Calculated properties

| Crystal | Space group | Case | Method | Result | experiment |
|---|---|---|---|---|---|
| Ga2S3 | - | sheet | PET-OMat-S (machine-learned potential) | lowest zone-centre optic mode frequency (negative when imaginary) -168.3 cm-1 | - |
| ordered HgS0.5Se0.5 | No. 156 | +1% uniaxial strain along [0001] | DFT (PBEsol) | lowest zone-centre optic mode frequency (negative when imaginary) 21.64 cm-1 | - |
| ordered Si0.5Ge0.5 | No. 40 | -1% uniaxial strain along [010] | MACE-MPA-0 (machine-learned potential) | lowest zone-centre optic mode frequency (negative when imaginary) 84.02 cm-1 | - |
| Nb3CoPd2Ge3 | Amm2 | - | SevenNet-0 (machine-learned potential) | lowest zone-centre optic mode frequency (negative when imaginary) 58.17 cm-1 | - |
| NiAs-type MnSe | - | +1% biaxial strain in the (0001) plane | DFT (PBE) | lowest zone-centre optic mode frequency (negative when imaginary) 78.02 cm-1 | - |
| Al1 As1 In2 Sb2 | No. 44 | -4.5% biaxial strain in the (001) plane | DFT (PBE) | lowest zone-centre optic mode frequency (negative when imaginary) 32.74 cm-1 | - |
| B2 N1 Sb1 | No. 160 | - | DFT (PBEsol) | lowest zone-centre optic mode frequency (negative when imaginary) -51.50 cm-1 | - |
| SnZn4O5 (tin zinc oxide) | No. 160 | - | MACE-MPA-0 (machine-learned potential) | lowest zone-centre optic mode frequency (negative when imaginary) 25.09 cm-1 | - |
| 1T-HfS2 | - | -2.4% biaxial strain in the (0001) plane | PBE+D3(BJ) | lowest zone-centre optic mode frequency (negative when imaginary) 154.4 cm-1; direction-averaged optical dielectric constant 10.00; long-wavelength index of refraction (isotropic average) 3.163 | unstrained HfS2 (P-3m1): electronic permittivity = 6.2 (in the basal plane), refractive index = 2.49 |
| ordered HfTa0.5Nb0.5C2 | No. 12 | - | MACE-MPA-0 (machine-learned potential) | lowest zone-centre optic mode frequency (negative when imaginary) 113.7 cm-1 | - |
| CuAu-I Al0.5Ga0.5As | - | - | PBEsol+D3 | lowest zone-centre optic mode frequency (negative when imaginary) 78.00 cm-1 | - |
| TiMoRe2 | Fm-3m | -3% biaxial strain in the (110) plane, other dimensions held | DFT (PBE) | lowest zone-centre optic mode frequency (negative when imaginary) 186.3 cm-1 | - |
| fluorite-type CoSi2 | - | +1% uniaxial strain along [111] | PET-OMat-S (machine-learned potential) | lowest zone-centre optic mode frequency (negative when imaginary) 309.2 cm-1 | - |
| cubic perovskite CaTiO3 | - | at 8 GPa | rigid-ion Morse (force field) | lowest zone-centre optic mode frequency (negative when imaginary) 157.1 cm-1 | - |
| Mg3ZnO4 | Cmmm | -2.4% uniaxial strain along [010] | rigid-ion Morse (force field) | lowest zone-centre optic mode frequency (negative when imaginary) 159.2 cm-1 | - |
| PbBi2Te4 | I-4m2 | - | DFT (PBE) | lowest zone-centre optic mode frequency (negative when imaginary) -65.49 cm-1 | - |
| SrFBr | P63/mmc | - | revPBE | lowest zone-centre optic mode frequency (negative when imaginary) 58.82 cm-1 | - |
| Bi2 Ge1 S2 Te2 | - | nanosheet | PET-OMat-S (machine-learned potential) | lowest zone-centre optic mode frequency (negative when imaginary) 26.93 cm-1 | - |
| ordered Sn0.125Si0.375Ge0.5 | No. 215 | - | DFT (PBEsol) | lowest zone-centre optic mode frequency (negative when imaginary) 68.05 cm-1 | - |
| ordered Ta0.5Nb0.5C | No. 8 | - | PET-MAD-S 1.6 (machine-learned potential) | lowest zone-centre optic mode frequency (negative when imaginary) 63.53 cm-1 | - |
| Ge1 Mg1 O5 Ti1 | No. 38 | - | SevenNet-l3i5 (machine-learned potential) | lowest zone-centre optic mode frequency (negative when imaginary) 109.1 cm-1 | - |
| anatase (TiO2) | - | -3% biaxial strain in the (100) plane | GFN1-xTB (tight binding) | lowest zone-centre optic mode frequency (negative when imaginary) -101.7 cm-1 | - |
| Mg3 Se1 Te2 | No. 164 | - | DFT (PBEsol) | lowest zone-centre optic mode frequency (negative when imaginary) 65.16 cm-1 | - |
| ordered Sc0.25In0.75N | No. 221 | -2.4% uniaxial strain along [111] | DFT (PBE) | lowest zone-centre optic mode frequency (negative when imaginary) 115.4 cm-1 | - |